First-principles data

crystal; space group; system; functional; remark; result; experimental value
Ba2ZnO2Te; P4/mmm; -; HSEsol; -; calculated energy gap 0.82 eV; -
SiS₂; P4₂/nmc, no. 137; -; an optimally tuned hybrid (PBE-based); -; "excess of the minimum direct energy gap over E_g as predicted by the optimally tuned hybrid 0.44 eV; tuned short-range Hartree–Fock exchange fraction 33.1 %; spread of the WF selected for tuning 1.81 Å²"; -
V₂Al₅Ge; P4̄m2, no. 115; -; r2SCAN; -; V/N 14.4 Å3/atom; -
Mg2FeIr5B2; P4/mbm; -; r2SCAN; -; heat of formation -0.49 eV/atom; -
Ni₅FeO₆; C2/m, no. 12; -; r2SCAN+U; -; "mass per unit volume 6.61 g cm⁻³; decomposition energy (negative if stable) 28 meV atom⁻¹"; -
LiGdHg₇Cd₇Te₈Se₈; Pm, no. 6; -; r2SCAN+rVV10; -; V/N 30.9 Å3/atom; -
CuPd7S8; P-4; (121) surface; r2SCAN; on the second side of (121), next to Pd and S; "E_a(H₂(g) dissociative adsorption, r2SCAN) 0.05 eV; ΔE‡_diss(H₂*, r²SCAN) 0.49 eV; energy of the H₂ dissociation transition state with the r2SCAN functional 0.05 eV; r2SCAN dissociative adsorption energy of H₂ (adjacent fragments) -0.08 eV"; -
TaO₂F; R32, no. 155; -; r2SCAN; -; net magnetization 0.00 μB per atom; -
kukharenkoite-(La) (Ba₂La(CO₃)₃F); -; (012) surface; r2SCAN; -; surface energy 0.52 J m-2; -
PrSmAl₂O₆; R32, no. 155; -; HSE06; 4f levels left out; calculated energy gap 5.86 eV; -
AgCu2AsS4; I-42m; -; HSE06; -; net magnetization 0.00 μB per atom; -
Rh₂FeGa; Fm3̄m, no. 225; -; r2SCAN; -; "largest atomic magnetic moment 3.42 Bohr magnetons; saturation magnetization 0.97 T; magnitude of the spin polarisation of the Fermi-level density of states 76 %; energy change from FM to the most stable non-FM ordering 115 meV per magnetic atom"; -
monoclinic Li₂ZrO₃; -; -; HSE06; -; "calculated direct band gap 5.60 eV; calculated E_g^SOC 5.60 eV; mass per unit volume 4.20 g cm⁻³; decomposition energy (negative if stable) 9 meV atom⁻¹"; smallest direct gap = 5.5 eV (powder, UV-vis diffuse reflectance), density = 4.15 g/cm³
AgGaCl4; P-42c; -; r2SCAN+rVV10; -; "modulus of rigidity (G) 2 GPa; Young's modulus 5 GPa"; -
Ti₈Ge₃N₆; P6̄m2, no. 187; -; r2SCAN; -; net magnetization 0.00 μB per atom; -
Ruddlesden-Popper Ba₂PbO₄; -; element: O, temperature: 1200, vacancies: 2; PET-MAD corrected by r2SCAN, by classical dynamics; -; "log₁₀ of the oxygen self-diffusion coefficient (or its upper limit) from molecular dynamics with a DFT-corrected interatomic potential at 1200 K with 2% of O sites vacant -6.94 cm²/s; log O-ion conductivity (or upper bound) at 1200 K with 2% O vacancies -1.57 log₁₀ of S/cm"; -
ScZr₂Pd₂; I4/mmm, no. 139; -; PBEsol; -; V/N 18.6 Å3/atom; -
Al₂VO₄; P4₁22, no. 91; start: r²SCAN; spin-polarised G0W0 from r2SCAN; -; r²SCAN-based G₀W₀ offset of the lowest unoccupied d level above the conduction band edge 1.19 eV; -
Sr₄SnSe₂S₃; Imm2, no. 44; -; r2SCAN; -; heat of formation -2.00 eV/atom; -
VRh4Cu3; C2/m; (201) surface; r2SCAN; -; vacuum work function 4.57 eV; -
SrPd(SO₃)₂; P1̄, no. 2; -; r2SCAN+rVV10; -; "modulus of rigidity (G) 18 GPa; Young's modulus 48 GPa"; -
Ca₂Pt(OH)₂S₂; C2/m, no. 12; -; r2SCAN; -; heat of formation -1.73 eV/atom; -
BiAlI₄Br₂; P1̄, no. 2; -; r2SCAN+rVV10; -; "modulus of rigidity (G) 4 GPa; Young's modulus 12 GPa"; -
BiPtTe; P3m1, no. 156; -; r2SCAN+D4; -; V/N 26.0 Å3/atom; -
Cs₃In(O₂)₃; R32, no. 155; -; HSE06; -; "calculated direct band gap 4.46 eV; calculated E_g^SOC 4.43 eV"; -
La2AgPO2; P63/mmc; -; DD-r2SCANH with spin-orbit coupling; -; DD-r²SCANH direct–fundamental gap difference E_g,dir − E_g 0.00 eV; -
Mg₂Zn(101̄1) surface; P6₃/mmc, no. 194; -; r2SCAN; -; surface energy 0.62 J m-2; -
Rb4P3; Cmcm; (021) surface; RPBE; -; RPBE molecular adsorption energy of N₂ -0.20 eV; -
Ba₃Sc₂O₅F₂; I4mm, no. 107; -; HSE06; -; net magnetization 0.00 μB per atom; -
InS; Pnnm; start: r²SCAN; GW (G0W0 from r2SCAN); -; calculated energy gap 2.42 eV; band gap = 1.9 eV (orthorhombic)
half-Heusler LiZnAs; F4̄3m, no. 216; -; NEVPT2; -; "Co²⁺ ⁴A_2 → ⁴T_1(F) transition energy 0.72 eV; E(⁴T_1(P)) of Co²⁺ 2.25 eV"; -
NbO(PO₄); Pna2₁, no. 33; -; r2SCAN; -; net magnetization 0.00 μB per atom; -